Calculated properties

According to DFT-PBEsol, ZrNbMoN3 (space group P2_1/m) ([001] axis strained uniaxially by -1%) has a V/N of 10.5 Å3/atom.
When CeN (Fm-3m) is measured, the volume is 15.73 Å³/atom (diffraction). According to DFT-PBEsol, CeN (space group Fm-3m) has a V/N of 15.5 Å3/atom.
According to r2SCAN+D3(BJ), MoReS4 (space group C2/m) has a calculated band gap of 0.00 eV.
As measured, unstrained ZnGa2Se4 (defect chalcopyrite, I-4) has a band gap of 2.2 eV (298 K, approximate). According to HSE06@PBE, ZnGa2Se4 (space group I-4) (same cell size and shape as ZnIn2Se4) has a calculated band gap of 1.76 eV.
At the DFT-r2SCAN level, LiRhSc2 (space group Fm-3m) shows a calculated band gap of 0.00 eV.
According to DFT-PBE, NiFe7N2 (space group P4/mmm) has a density of 7.354 g/cm^3, an average nearest-neighbor distance of 2.043 Å, an a of 3.775 Å, a lattice constant c of 7.570 Å and an average Ni-site bond length (12 nearest neighbors) of 2.660 Å.
At the r2SCAN+SOC level, Mo6BC3 (space group Amm2) (remark: doubtful: it includes the strain energy of another functional's geometry) shows a formation energy from the elements of 0.11 eV/atom.
According to DFT-PBEsol, ordered Ge0.2Si0.8C (space group I-4) has a wavenumber of the lowest-lying optical phonon at the Brillouin zone centre (negative if imaginary) of 276.9 cm-1, a mean high-frequency relative permittivity of 7.286 and a long-wavelength index of refraction (isotropic average) of 2.699.
According to DFT (LDA), ordered K0.5Na1.5Ga3 (space group I4mm) (under 3 GPa) has a V/N of 21.2 Å3/atom.
At the rev-vdW-DF2 level, In5Al2P5Sb2 (space group R3m) (on the lattice of In5Al2As5Sb2) shows a calculated band gap of 0.00 eV.
At the r2SCAN+D3(BJ) level, Sn7ZnO8 (space group Pmm2) (biaxially strained by -0.5% in the (001) plane) shows a hole effective mass (harmonic mean over directions) of 2.138 m0, an E_strained − E_unstrained of 0.651 meV/atom and a direction-averaged in-plane stress σ_ip (positive for tension) of -0.934 GPa.
According to DFT-PBEsol, Sc2PCl3 (space group P4/mmm) ([110] axis strained uniaxially by +3%) has a D(E) averaged from about 0.2 eV below to about 0.2 eV above E_F of 0.324 states/eV per atom, an E_strained − E_unstrained of 5.905 meV/atom and a tension-positive uniaxial stress of 2.949 GPa.
When unstrained BN (P63/mmc) is measured, the volume is 9.04 Å³/atom (diffraction). At the DFT (LDA) level, hexagonal BN (biaxially strained by -3% in the (0001) plane) shows a V/N of 8.2 Å3/atom.
At the DFT-PBEsol level, Cd3Zn3S5Se (space group P3m1) ([11-20] axis strained uniaxially by +1%) shows an electron effective mass of 0.12 m0.
According to PET-OMAD-S (machine-learned potential), BaSnO2 (space group P4mm) (-2.25% biaxial strain in the (001) plane, other dimensions held) has an E_strained − E_unstrained of 11.20 meV/atom and a direction-averaged in-plane stress σ_ip (positive for tension) of -4.811 GPa.
At the DFT-PBE level, GaAl2N3 (space group P3m1) (-3% equibiaxial strain in (0001), other strain components zero) shows an electron effective mass of 0.31 m0.